DFT results

## WMoSiN (space group Pmm2, #25)
DFT (PBEsol) results
density of electronic states g(E) within roughly 0.2 eV on either side of the Fermi level: 0.415 states/eV per atom
Fermi-surface average of v_F: 3.757 10⁵ m/s
Hill shear modulus: 98.91 GPa
VRH-averaged elastic modulus E: 264.3 GPa
free-carrier plasma energy averaged over all directions: 4.106 eV
product of resistivity and electron mean free path, averaged over directions: 13.99 10⁻¹⁶ Ω m²

## RhSn2 (space group Fm-3m, #225)
rev-vdW-DF2 results
density of electronic states g(E) within roughly 0.2 eV on either side of the Fermi level: 0.441 states/eV per atom
Fermi-surface average of v_F: 7.627 10⁵ m/s
Hill shear modulus: 27.05 GPa
VRH-averaged elastic modulus E: 73.81 GPa
elastic constant C11: 135.7 GPa
elastic constant C12: 67.92 GPa

## Co3Al2Ge2 (space group Immm, #71), at the lattice parameters of Co3Ga2Ge2
HLE17 results
density of electronic states g(E) within roughly 0.2 eV on either side of the Fermi level: 0.529 states/eV per atom

## RuWCN (space group I41md, #109)
hybrid DFT (HSE06) results
density of electronic states g(E) within roughly 0.2 eV on either side of the Fermi level: 0.332 states/eV per atom

## Cu3Rh (space group P63/mmc, #194)
WC results
density of electronic states g(E) within roughly 0.2 eV on either side of the Fermi level: 0.851 states/eV per atom

## BaIn2 (space group Fd-3m, #227)
DFT-LDA results
density of electronic states g(E) within roughly 0.2 eV on either side of the Fermi level: 0.644 states/eV per atom

## Sr2Ir2GaSi (space group P4mm), on the lattice of Sr2Ir2GaGe
vdW-DF3-opt1 results
density of electronic states g(E) within roughly 0.2 eV on either side of the Fermi level: 0.494 states/eV per atom

## Pt2Ga2Al (space group P-3m1, #164)
GAM results
density of electronic states g(E) within roughly 0.2 eV on either side of the Fermi level: 0.196 states/eV per atom

## Ti3RuPd4 (space group P4/mmm, #123)
HSEsol results
density of electronic states g(E) within roughly 0.2 eV on either side of the Fermi level: 0.351 states/eV per atom

## HfTaGa (space group Fmmm)
DFT (PBEsol) results
density of electronic states g(E) within roughly 0.2 eV on either side of the Fermi level: 0.404 states/eV per atom
Hill shear modulus: 107.8 GPa
VRH-averaged elastic modulus E: 265.4 GPa
free-carrier plasma energy averaged over all directions: 3.137 eV
product of resistivity and electron mean free path, averaged over directions: 23.13 10⁻¹⁶ Ω m²
VRH Poisson's ratio: 0.231

## Pt5Tl (space group Cmmm, #65)
r2SCAN+rVV10 results
density of electronic states g(E) within roughly 0.2 eV on either side of the Fermi level: 0.928 states/eV per atom

## Sr2SiAl7 (space group P-4m2)
HSE12 results
density of electronic states g(E) within roughly 0.2 eV on either side of the Fermi level: 0.215 states/eV per atom

## V2Cr3 (space group I4/mmm, #139), +0.5% biaxial strain parallel to (110)
DFT (PBEsol) results
density of electronic states g(E) within roughly 0.2 eV on either side of the Fermi level: 0.643 states/eV per atom
strain energy E_s: 0.685 meV atom⁻¹
mean biaxial stress (tension positive): 1.765 GPa

## Cu2Sb-type manganese aluminum germanide (space group P4/nmm, #129), under uniaxial strain of +1% in the [001] direction
DFT (PBEsol) results
density of electronic states g(E) within roughly 0.2 eV on either side of the Fermi level: 0.561 states/eV per atom
spin polarization ratio near the Fermi energy: -36.52 %
largest on-site spin moment: 1.859 μB
strain energy E_s: 1.009 meV atom⁻¹
uniaxial stress (+ tensile, − compressive): 2.238 GPa
experiment: unstrained MnAlGe (P4/nmm): ordered moment 1.4 μB (powder, for Mn, neutron diffraction)

## GeSiC (space group Imm2, #44), under uniaxial strain of -1.5% in the [100] direction
WC results
density of electronic states g(E) within roughly 0.2 eV on either side of the Fermi level: 0.184 states/eV per atom

## Ni2AuSi (space group P4/mmm, #123)
DFT-LDA results
density of electronic states g(E) within roughly 0.2 eV on either side of the Fermi level: 0.706 states/eV per atom
Fermi-surface average of v_F: 3.302 10⁵ m/s

## Hf3ZrCN3 (space group P4/mmm, #123)
DFT-LDA results
density of electronic states g(E) within roughly 0.2 eV on either side of the Fermi level: 0.277 states/eV per atom

## Y2Pt6B (space group Fm-3m), on the lattice of Y2Ni6B
vdW-DF results
density of electronic states g(E) within roughly 0.2 eV on either side of the Fermi level: 0.634 states/eV per atom

## TaNbCu3Ru3 (space group P4mm)
DFT (r2SCAN) results
density of electronic states g(E) within roughly 0.2 eV on either side of the Fermi level: 0.675 states/eV per atom

## ZrCd2 (space group Fddd, #70), at the lattice parameters of ZrSn2
OFR2 results
density of electronic states g(E) within roughly 0.2 eV on either side of the Fermi level: 1.154 states/eV per atom

## AlB3As4 (space group R3m, #160), at the lattice parameters of AlB3P4
DFT (PBEsol) results
density of electronic states g(E) within roughly 0.2 eV on either side of the Fermi level: 0.144 states/eV per atom

## V2Se (space group P4/nmm, #129), at the lattice parameters of V2Te
HSE06+D3(BJ) results
density of electronic states g(E) within roughly 0.2 eV on either side of the Fermi level: 0.593 states/eV per atom

## hcp iridium (space group P63/mmc, #194), +1.2% biaxial strain parallel to (11-20)
DFT (r2SCAN) results
density of electronic states g(E) within roughly 0.2 eV on either side of the Fermi level: 1.161 states/eV per atom
Fermi-surface average of v_F: 5.447 10⁵ m/s
strain energy E_s: 9.043 meV atom⁻¹
mean biaxial stress (tension positive): 8.196 GPa

## ordered Mg2PdSn0.5Ge0.5 (space group P-6m2, #187)
OFR2 results
density of electronic states g(E) within roughly 0.2 eV on either side of the Fermi level: 0.238 states/eV per atom

## Ba2ZnCd3Ge4 (space group C222), on the lattice of Ba2MgCd3Ge4
DFT (r2SCAN) results
remark: doubtful
density of electronic states g(E) within roughly 0.2 eV on either side of the Fermi level: 0.277 states/eV per atom

## ordered In2S0.5Se1.5Te (space group R3m, #160)
DFT (r2SCAN) results
density of electronic states g(E) within roughly 0.2 eV on either side of the Fermi level: 0.158 states/eV per atom

## In4BiSb2Se (space group I-42m, #121), +2% biaxial strain parallel to (100)
r2SCAN+D4 results
density of electronic states g(E) within roughly 0.2 eV on either side of the Fermi level: 0.258 states/eV per atom
strain energy E_s: 3.537 meV atom⁻¹
mean biaxial stress (tension positive): 0.788 GPa

## cubic zirconium monocarbide
MS-PBEl results
density of electronic states g(E) within roughly 0.2 eV on either side of the Fermi level: 0.142 states/eV per atom

## Sc2PC (space group R-3m), on the lattice of Sc2PO
DFT-LDA results
density of electronic states g(E) within roughly 0.2 eV on either side of the Fermi level: 0.546 states/eV per atom
Fermi-surface average of v_F: 4.880 10⁵ m/s

## MgZrGa6 (space group P4/mmm, #123)
r2SCAN+D3(BJ) results
density of electronic states g(E) within roughly 0.2 eV on either side of the Fermi level: 0.325 states/eV per atom

## ZrTiAu (space group I4mm, #107)
hybrid DFT (HSE06) results
density of electronic states g(E) within roughly 0.2 eV on either side of the Fermi level: 0.312 states/eV per atom
Fermi-surface average of v_F: 5.075 10⁵ m/s

## ZnZr2Sn (space group I4/mmm, #139), at the lattice parameters of MgZr2Sn
r2SCAN+SOC results
density of electronic states g(E) within roughly 0.2 eV on either side of the Fermi level: 0.580 states/eV per atom
Fermi-surface average of v_F: 4.860 10⁵ m/s